At the HSE06 level, Mn3Ge in P6_3/mmc shows a DOS near EF (about ±0.4 eV) of 0.516 states/eV per atom, a spin polarization near EF of -53.76 % and a largest on-site spin moment of 4.249 Bohr magnetons. Experiment gives Mn3Ge (P63/mmc) an ordered moment of 2.2 μB (for Mn, give or take 0.1, at 10 K, by polarised neutron diffraction, on a single crystal).

At the vdW-DF2 level, a Mg-for-Ti substitution in TiIr4Zn2Ga in P4/mmm (1 in 4) shows a DOS near EF (about ±0.4 eV) of 0.332 states/eV per atom.

At the OFR2 level, Ba2Au3CuAs4 in C222 shows a DOS near EF (about ±0.4 eV) of 0.368 states/eV per atom.

At the r²SCAN level, a Pt-for-Pd substitution (next to 8 Zr) in ordered Hf0.5Zr1.5Pd in P4mm (1 in 8) shows a DOS near EF (about ±0.4 eV) of 0.645 states/eV per atom.